compound, space group, case, functional, calculated Eg^dir [eV], experimental value
silica, Pna2₁, -, HSE06@PBE, 7.461, "SiO2 (P42/mnm): optical gap = 8.75 eV (single crystal, 290 K, optical absorption threshold)"
SnGeSeTe, Pmc2₁, "two-dimensional structure, 3-layer-thick film", PBE0@PBE, 1.855, -